Q: What does HSE06 give for tetragonal KN3 (uniaxial strain ε = -3% along [100])?
A: The calculated E_gap is 5.53 eV.

Q: What does rVV10 give for Sn4Te4SeS (#10)?
A: The V/N is 30.6 Å3/atom.

Task: estimate the HSE06 result for B2Al4P5As (#156).
Answer: calculated direct gap Eg,dir 1.462 eV

Q: What does r2SCAN give for TiHfCAs (P63mc) (on the lattice of TiNbCAs)?
A: The phonon-limited basal-plane resistivity at room temperature is 32.79 uOhm cm, the phonon contribution to the c-axis resistivity at room temperature is 51.47 uOhm cm, the electron-phonon coupling strength λ is 0.691 and the mean free path of electrons at room temperature is 3.318 nm.

Q: What does r2SCAN give for In2AlN3 (#156) (at 10 GPa)?
A: The (V − V0)/V0 is -5.487 %.

Q: What does GLLB-SC give for wurtzite AlN (P63mc)?
A: The calculated direct gap Eg,dir is 6.543 eV.
Experiment gives it a band gap of 6.2 eV (2H, 300 K).

Task: estimate the PET-MAD-S 1.6 (machine-learned potential) result for Sc2AsTe (#12).
Answer: V/N 22.9 Å3/atom

Task: estimate the HSEsol result for Mg2V2O7 (#12).
Answer: calculated E_gap 4.08 eV

Q: What does PBEsol give for ordered Rb0.5K0.5Cl (#166)?
A: The lowest optical-branch frequency at the BZ center (negative for an imaginary mode) is 80.25 cm^-1.

Q: What does OFR2 give for ScPdAg (#194)?
A: The density of states within about 0.2 eV of the Fermi energy is 0.642 states/eV per atom.

Q: What does PBEsol give for Ti3Au2NiInAl2 (#38) (constrained to the Ti3Ir2NiInAl2 lattice)?
A: The density of states within about 0.2 eV of the Fermi energy is 0.763 states/eV per atom.

Q: What does PBEsol+U give for Gd2ScInO (P4/mmm) (remark: not the ground state)?
A: The net spin moment is 2.96 μ_B/atom.

Q: What does r2SCAN give for Ti3Nb3Ir2 (R32)?
A: The a is 7.161 angstrom, the c-axis lattice parameter is 8.782 angstrom, the density is 10.30 g/cc and the mean nearest-neighbour (NN) spacing is 2.604 angstrom.

Q: What does MACE-MPA-0 (machine-learned potential) give for Hf3AuAl3Si2 (P-62m)?
A: The V/N is 17.1 Å3/atom.

Task: estimate the rigid-ion Morse (force field) result for SrSnO3 (#63).
Answer: V/N 13.3 Å3/atom
When SrSnO3 (Pnma) is measured, the volume is 13.13 Å³/atom (diffraction).

Q: What does r2SCAN give for Mg2NiAg (Fm-3m)?
A: The density of states within about 0.2 eV of the Fermi energy is 0.417 states/eV per atom, the ⟨vF⟩ is 8.145 10⁵ m/s, the arithmetic mean of the Voigt and Reuss shear moduli is 33.81 GPa, the modulus of elasticity (Hill average) is 89.40 GPa, the elastic stiffness constant C11 is 102.7 GPa and the elastic stiffness constant C12 is 74.32 GPa.

Q: What does PBEsol+DMFT give for ordered Ti0.5Zr0.5Zn (#123)?
A: The largest lasting magnetic moment of any d shell in the paramagnetic regime is 0.138 μ_B, the largest instantaneous d-shell magnetic moment is 1.740 μ_B and the quasiparticle mass enhancement factor m*/mb is 1.136.

Q: What does r2SCAN give for RbKZnSn (P21/m) (+3.6% biaxial strain in the (001) plane)?
A: The strain energy per atom is 3.824 meV per atom and the ⟨σ∥⟩ (tension positive) is 0.448 GPa.

Q: What does LDA (VWN) give for K4AuHCl2 (#10)?
A: The calculated E_gap is 2.27 eV.

Q: What does r²SCAN+D3(BJ) give for CO2 (C2/c)?
A: The lowest optical-branch frequency at the BZ center (negative for an imaginary mode) is -39.51 cm^-1.

Q: What does r²SCAN+rVV10 give for Ag2ZrCl6 (#148) (remark: doubtful)?
A: The average electron effective mass is 1.65 m0.

Task: estimate the r2SCAN result for Cu2HgSnSe3Te (#8).
Answer: V/N 26.0 Å3/atom

Task: estimate the r2SCAN result for Zr2RuPd (#225).
Answer: V/N 17.9 Å3/atom

Q: What does r2SCAN give for Ta2W4Mo (R-3m)?
A: The density of states within about 0.2 eV of the Fermi energy is 0.368 states/eV per atom.

Q: What does r2SCAN give for Al3PAs2 (#44) ((001) biaxial strain, ε = +1.5%)?
A: The a is 4.026 angstrom, the unit cell dimension b is 12.07 angstrom, the c-axis lattice parameter is 5.522 angstrom, the density is 3.239 g/cc, the mean nearest-neighbour (NN) spacing is 2.413 angstrom and the shortest P–neighbor distance in the first coordination shell is 2.385 angstrom.

Q: What does evGW0@r²SCAN give for NaC2Se2 (#12)?
A: The calculated E_gap is 2.04 eV.

Task: estimate the r2SCAN result for In2CO (#122) (remark: without LO-TO splitting).
Answer: highest phonon wavenumber at q = 0 (without LO–TO splitting) 651 cm^-1

Task: estimate the PET-OMAD-S (machine-learned potential) result for ordered Mg0.6Hg0.4O (#139) (remark: doubtful: the cell is unstable against strain in DFT).
Answer: elastic stiffness constant C11 235.0 GPa, elastic stiffness constant C12 89.17 GPa, elastic stiffness constant C13 62.49 GPa, elastic stiffness constant C33 122.7 GPa and elastic stiffness constant C44 -100.2 GPa

Q: What does HSE06 give for MnCo (#51) ((001) biaxial strain, ε = +0.5%)?
A: The density of states within about 0.2 eV of the Fermi energy is 0.437 states/eV per atom, the ⟨vF⟩ is 5.699 10⁵ m/s, the strain energy per atom is 1.095 meV per atom and the ⟨σ∥⟩ (tension positive) is 3.384 GPa.

Q: What does HSE06 give for KLiZnO2 (#156)?
A: The calculated E_gap is 3.36 eV.

Q: What does PBEsol give for LaNbO4 (Cmc21) (remark: without LO-TO splitting)?
A: The highest phonon wavenumber at q = 0 (without LO–TO splitting) is 791 cm^-1.
Measurements on LaNbO4 (monoclinic fergusonite, C2/c) find a highest zone-centre phonon of 803.4 cm⁻¹ (powder, 300 K, Raman spectroscopy).

Q: What does r2SCAN give for Zn2TiO4 (#55)?
A: The calculated E_gap is 2.60 eV.
In experiments on Zn2TiO4 (cubic inverse spinel, Fd-3m), the optical gap is 3.44 eV (direct Tauc plot, phase assigned within multiphase powder, diffuse reflectance Tauc plot).